{"formula": "MgAg2GeSe4", "sg": "I-4", "case": "-0.8% uniaxial strain along [100]", "xc": "r2SCAN meta-GGA", "calculated smallest direct gap [eV]": 1.002}
{"formula": "AlNb2W3", "sg": "P4/mmm", "xc": "HSE06 hybrid DFT", "enthalpy of formation [eV atom⁻¹]": 0.04}
{"formula": "K2AcSbSe4", "sg": "P2/m", "xc": "r²SCAN+SOC", "calculated band-gap energy [eV]": 1.43}
{"formula": "In2Al2N3Sb", "sg": "Pm", "case": "-1.5% biaxial strain in the (100) plane", "xc": "DFT-LDA", "density of states within about 0.2 eV of the Fermi energy [states/eV per atom]": 0.170}
{"formula": "SnPb2SiO8", "sg": "P2/m", "xc": "DFT (PBEsol)", "remark": "without LO-TO splitting", "top zone-centre optical mode [cm-1]": 805}
{"formula": "W3RhAl4", "sg": "Cmmm", "xc": "DFT-LDA", "density of states within about 0.2 eV of the Fermi energy [states/eV per atom]": 0.481}
{"formula": "Na2Bi2O2SSe", "sg": "P4mm", "xc": "r2SCAN meta-GGA", "harmonic mean of the directional hole effective masses [m0]": 0.759}
{"formula": "Mn2FeAl", "sg": "P4/mmm", "xc": "WC", "density of states within about 0.4 eV of the Fermi energy [states/eV per atom]": 0.914, "spin polarisation near the Fermi level [%]": 8.78, "largest atomic spin magnetic moment [μ_B]": 1.775}
{"formula": "germanium ditelluride", "sg": "Fdd2", "case": "+1.5% biaxial strain in the (001) plane", "xc": "r2SCAN meta-GGA", "calculated band-gap energy [eV]": 0.90, "lab value": "GeTe2 (phase not stated): optical gap = 0.81 eV (film, annealed at 160 °C, partly crystallised, Tauc plot)"}
{"formula": "hexagonal Al4SiC4", "case": "+2.25% uniaxial strain along [11-20]", "xc": "r2SCAN meta-GGA", "cell volume per atom [A^3/atom]": 11.3, "lab value": "unstrained Al4SiC4 (P63mc): volume = 11.20 Å³/atom (298 K, diffraction)"}
{"formula": "Cu5In", "sg": "P-62m", "xc": "r2SCAN meta-GGA", "density of states within about 0.2 eV of the Fermi energy [states/eV per atom]": 0.283}
{"formula": "Pt2IrZn", "sg": "Cmmm", "xc": "PET-OMat-S (machine-learned potential)", "cell volume per atom [A^3/atom]": 14.8}